Computed values

| crystal | space group | system | method | remark | result | observed |
|---|---|---|---|---|---|---|
| ZnSr₂AsN | P2₁/m | - | r2SCAN | - | net magnetic moment 0.00 μB per atom | - |
| C₁₂N₂F₁₀(111̄) slab | C2/c | - | r2SCAN+rVV10 | - | surface energy 0.18 J/m² | - |
| Sr15Cu8InIr8O48 | P1 | - | r2SCAN+U | - | bulk modulus 125 GPa | - |
| Cd₃V₂O₈ (cadmium orthovanadate) | Cmce | ion: Cu, by: interstitial, directions: 1 | a search for hops corrected in HSE06 (with a learned potential, which alone relaxed some or all structures) | - | migration barrier for interstitial Cu along the easiest path, by HSE06 0.41 eV | - |
| Zr₃MgC₂(0001) slab | P6₃/mmc | - | r2SCAN | on the Zr side of (0001), next to Zr | barrier to splitting adsorbed N2 in r2SCAN 1.13 eV; energy of N2's fragments side by side in r2SCAN -4.73 eV; transition-state energy for splitting N2 in r2SCAN -1.575 eV | - |
| C40 chromium disilicide | - | - | r2SCANh | - | volume 11.4 Å³ per atom | volume = 12.02 Å³/atom (diffraction) |
| Fe2Be | I4/mcm | - | r2SCAN | - | mean energy of a set of vacancies 1.81 eV | - |
| Dy₂AsSe | Pmmn | - | r2SCAN+rVV10 | 4f moments left out | net magnetic moment 0.00 μB per atom | - |
| ilmenite sodium bismuthate(V) | R3̄ | - | r2SCAN+rVV10 | - | formation energy -1.32 eV per atom | - |
| IrZr₃N | Cmcm | - | r2SCAN | - | density 9.41 g/cm³; energy above competing phases -17 meV/atom; cohesive energy 7.05 eV/atom; states at Fermi level 0.50 per eV per atom | - |
| IrV₆Si | Pm3̄ | - | r2SCAN | - | shear modulus 113 GPa; Young's modulus 291 GPa | - |
| HfNi3Ge2 | C2/m | no spin | r2SCAN | - | volume 13.7 Å³ per atom | - |
| ZnY₂S₄ | Pnma | - | r2SCAN | - | density 3.67 g/cm³; energy above competing phases 17 meV/atom; cohesive energy 5.06 eV/atom | - |
| YNaSe₂ | R3̄m | - | r2SCAN | - | shear modulus 28 GPa; Young's modulus 69 GPa | - |
| Th | Fm-3m | no spin | r2SCAN+rVV10 | - | volume 31.3 Å³ per atom | Th (Fm-3m): volume = 32.86 Å³/atom (diffraction) |
| Fe4Ni5 | P4/mmm | (201) surface | r2SCAN | - | surface energy 2.53 J/m² | - |